Q: What does HSE give for ε-FeO(OH)?
A: The theoretical energy gap is 3.20 eV.

Task: estimate the r2SCAN+rVV10 result for LiYCdTe3 (R3m, No. 160).
Answer: theoretical energy gap 1.07 eV

Task: estimate the HSE06+D3 result for ScOI (Pmmn, No. 59).
Answer: theoretical energy gap 3.19 eV

Task: estimate the HSE result for Y3GaO6 (Cmc21).
Answer: theoretical energy gap 5.49 eV
Experiment gives Y3GaO6 (Cmc21) a band gap of 5.49 eV (powder, UV-visible absorption).

Task: estimate the r²SCAN result for Li2IrGa (F-43m, No. 216).
Answer: theoretical energy gap 0.00 eV

Task: estimate the r²SCAN result for NaTl2CuS2 (P-4m2, No. 115).
Answer: theoretical energy gap 1.02 eV

Q: What does HSE give for LaMnPO (P4/nmm, No. 129)?
A: The theoretical energy gap is 1.83 eV.
In the lab, it shows a band gap of 1.0 eV (295 K, infrared transmission).

Task: estimate the DD-r2SCANH with spin-orbit coupling result for monoclinic LaNbO4.
Answer: theoretical energy gap 6.26 eV
As measured, it has an optical gap of 4.35 eV (from a fit that allows for excitons, at an unstated temperature, by diffuse reflectance, on a powder).